DFT results

PtSi [Pnma, No. 62], (101) slab, outer planes as cut: Si/Si/Si/Pt at depths of 0.0/0.8/1.5/1.6 Å, axes: 5.7 × 3.6 × 6.0 Å | rev-vdW-DF2 (remark: not checked against measurements) | work function: 4.6 eV [experiment: PtSi (Pnma): work function 5.4 eV (approximate mid-value of reported values)]
Ru [P63/mmc], cleavage through a sheet of P on Ru sites in the (0001) plane, 3.95 P per nm² or 1 per 4 primitive cells of the plane, neutral cell, cut between atomic planes 2.13 Å apart, with P on the relaxed surface after cleaving | r2SCAN | work function (of the face with P): 4.6 eV
Ta [Im-3m, No. 229], (3 2 -1) facet, non-reconstructed, misoriented from the (110) plane | PBEsol (remark: not checked against measurements) | work function: 4.2 eV
Mo(110) under 3% of biaxial compression | PBEsol | work function: 4.8 eV
Al3Ta [I4/mmm, No. 139], (001) slab, outer planes as cut: AlTa/Al2/AlTa/Al2 at depths of 0.0/2.1/4.3/6.4 Å, axes: 3.8 × 3.8 × 8.6 Å | optB88-vdW//rev-vdW-DF2 (remark: not checked against measurements) | work function: 4.6 eV [experiment: Al3Ta (phase not stated): work function 3 eV (1500 K, approximate)]
IrSi [Pnma, No. 62], (011) slab, outer planes as cut: Si2/Si2/Ir2/Ir2 at depths of 0.0/1.1/1.9/2.1 Å, axes: 5.6 × 3.3 × 6.3 Å | optB88-vdW//rev-vdW-DF2 (remark: not checked against measurements) | work function: 4.8 eV [experiment: IrSi (Pnma): work function 5.08 eV (photoemission in UHV)]
Rh2Si [Pnma], (111) surface, outer planes as cut: Si/Rh/Rh/Si at depths of 0.0/0.1/0.3/0.4 Å, axes: 5.5 × 3.9 × 7.4 Å | RPBE//rev-vdW-DF2 (remark: not checked against measurements) | work function: 4.5 eV
Al [Fm-3m, No. 225], (310) slab, slab t = 15.8 Å, (1×1) relaxed, layer spacing at cut d = 0.63 Å | r2SCAN | work function: 4.3 eV [experiment: Al (Fm-3m): work function 4.28 eV (clean metal electrode)]